Computed values

Calculations on CaGa2P2 (space group P63/mmc, hexagonal) with HSE06 yield a calculated E_gap of 0.80 eV.
Calculations on pyrite-type MgTe2 (start: HSE06) with G₀W₀@HSE06 with spin-orbit coupling yield a calculated E_gap of 2.22 eV.
With HSEsol, we obtain for SrY2O4 (space group Pnma, orthorhombic) a calculated E_gap of 5.24 eV. When it is measured, the band gap is 6.1 eV (vacuum-ultraviolet reflectance).
With HSE06, we obtain for Sr2MgTi3O9 (space group P4/mmm, tetragonal) a calculated E_gap of 3.38 eV.
Calculations on AgBi2S3Cl (space group P21/m, monoclinic) with HSE06 yield a calculated E_gap of 1.44 eV.
With HSE06, we obtain for Pr3NbO4Cl6 (space group P63/m, hexagonal) (remark: 4f levels left out) a calculated E_gap of 4.50 eV.
Calculations on SiAsS (space group P-1, triclinic) with HSE06 yield a calculated E_gap of 2.04 eV.
With r2SCAN, we obtain for U2RuC2 (space group I4/mmm) a calculated E_gap of 0.00 eV.
With HSE06, we obtain for realgar (As4S4) (space group P21/c, monoclinic) a calculated E_gap of 2.54 eV. Measurements on As4S4 (P21/c) find a band gap of 2.4 eV (α-realgar).
With HSE06, we obtain for Cd2Sn2SbP3 (space group C2, monoclinic) a calculated E_gap of 0.75 eV.
With HSE06, we obtain for La11LuY12O24(O2)12 (space group Cm, monoclinic) a calculated E_gap of 5.44 eV.
With HSE06, we obtain for MgTiN2 (space group R-3m, rhombohedral) a calculated E_gap of 1.31 eV.